Simulation summary

orthorhombic cobalt ditelluride (CoTe$_{2}$) (Pnnm, no. 58), Cd atom occupying a Co lattice site (CdCo), site fraction 1/8 by AM05 -> density of states within about 0.4 eV of the Fermi energy 0.678 states/eV per atom
(110)-oriented orthorhombic MgZnTe$_{2}$ surface (Pmc2$_{1}$, no. 26), 3.9-Å-thick slab by DFT-PBE -> electron affinity 3.17 eV
orthorhombic Ti$_{2}$CoNiSi$_{2}$ (Pmn2$_{1}$, no. 31), neutral Si-site vacancy (VSi) (next to 1 Co, 3 Ni and 5 Ti), 24 atoms per supercell, pure elements as reference by DFT-PBE -> E$_{form}$ 3.50 eV
gallium oxide (Ga$_{2}$O$_{3}$), film, in (100) orientation,, thickness: approx. 12 Å by RPBE -> electron affinity 4.49 eV
AuCuSn2 (Pnnm), (010) surface, 10.9 Å film by DFT-PBEsol -> vacuum work function 4.44 eV
(10$\bar{1}$0)-oriented rhombohedral AgLiCl$_{2}$ surface (R$\bar{3}$m, no. 166), 5.4-Å-thick slab by DFT-PBE -> ionization potential 6.00 eV
trigonal PdNiAl$_{3}$ (P3m1, no. 156), neutral Al-site vacancy (VAl) (next to 6 Al, 3 Ni and 3 Pd), cell size N$_{atoms}$ = 30 by DFT (LDA) -> density of states within about 0.4 eV of the Fermi energy 0.306 states/eV per atom
monoclinic MgHg$_{2}$Zn$_{3}$S$_{6}$ (Cm, no. 8) by HSE06@PBE -> theoretical widest band gap in the vicinity of the Fermi level 2.038 eV, theoretical energy gap between occupied and unoccupied states 2.038 eV
(10$\bar{1}$1)-oriented rhombohedral RhCo surface (R$\bar{3}$m, no. 166), 4.5-Å-thick slab by DFT-PBEsol -> net magnetic moment μ 1.15 μ_B/atom
WMoSi4 (C2/m) by optB88-vdW (remark: doubtful: it includes the strain energy of another functional's geometry) -> formation energy per atom -0.19 eV per atom
monoclinic Sb$_{6}$SSe$_{4}$Te$_{4}$ (Cm, no. 8), 2D slab, 2 layers thick by HSE06@PBE (remark: doubtful) -> electron affinity 4.70 eV
In4GaAs2Sb3 (R3m), (11-20) surface, 6.8 Å film by DFT-PBE -> surface energy per unit area 0.35 J/m²
(11$\bar{2}$0)-oriented rhombohedral ZrTaCN surface (R3m, no. 160), 6.4-Å-thick slab by PET-OMat-S (machine-learned potential) -> surface energy per unit area 2.58 J/m²
rhombohedral CsLaNF (R3m, no. 160) by RPBE -> average volume per atom 24.2 A^3/atom
(111)-oriented cubic MnCo$_{3}$ surface (Pm$\bar{3}$m, no. 221), 5.9-Å-thick slab by MEAM (force field) -> surface energy per unit area 1.76 J/m²
tetragonal potassium bifluoride by GW (G0W0@PBEsol) -> theoretical E$_{g}$ 11.28 eV
(0001)-oriented C40 vanadium disilicide surface, 6.3-Å-thick slab by DFT-PBEsol -> net magnetic moment μ 0.28 μ_B/atom
(11$\bar{2}$0)-oriented rhombohedral Al$_{4}$C$_{2}$Si surface (R$\bar{3}$m, no. 166), 5.3-Å-thick slab by DFT (r2SCAN) -> vacuum work function 4.24 eV
rhombohedral Bi$_{3}$Se$_{4}$ (R$\bar{3}$m, no. 166) by PBE+D3 -> average volume per atom 29.3 A^3/atom [lab value: volume = 29.67 Å³/atom (diffraction)]
(001)-oriented diamond cubic silicon surface, 6.8 Å thick hydrogen-passivated film by WC -> ionization potential 5.25 eV
rhombohedral Al$_{2}$SeS (R3m, no. 160), 2D slab, 3 layers thick by r²SCAN+rVV10 -> theoretical E$_{g}$ 1.82 eV
HgSO4 (Pmn21), (100) surface, 9.8 Å film by HSEsol -> ionization potential 8.73 eV
monoclinic Sc$_{4}$InN$_{5}$ (C2/m, no. 12) by PET-MAD-S 1.6 (machine-learned potential) -> average volume per atom 11.6 A^3/atom
monoclinic BiInSe$_{3}$ (P2$_{1}$/m, no. 11), 2D slab, 2 layers thick by PBE+D3 -> electron affinity 5.11 eV